Calculated properties

Formula & Symmetry & System & Functional & Remark & Result & measured \\
\hline
V6Ni16P7 & Fm-3m & - & DFT (PBE) & - & cell volume per atom 11.3 A^3/atom & - \\
PdAg$_{2}$O$_{2}$ & Immm, #71 & - & PET-MAD-S 1.6 (machine-learned potential) & - & cell volume per atom 13.7 A^3/atom & volume 13.56 Å³/atom (diffraction) \\
CaH2O2 & - & sheet, -3% biaxial strain in its plane & DFT (PBE) & without LO-TO splitting & highest phonon wavenumber at q = 0 (without LO–TO splitting) 3815 1/cm & - \\
lithium ferrophosphate & R$\bar{3}$, #148 & +1.5% (0001) biaxial strain & DFT (PBEsol) & not the ground state & computed bandgap 0.00 eV & - \\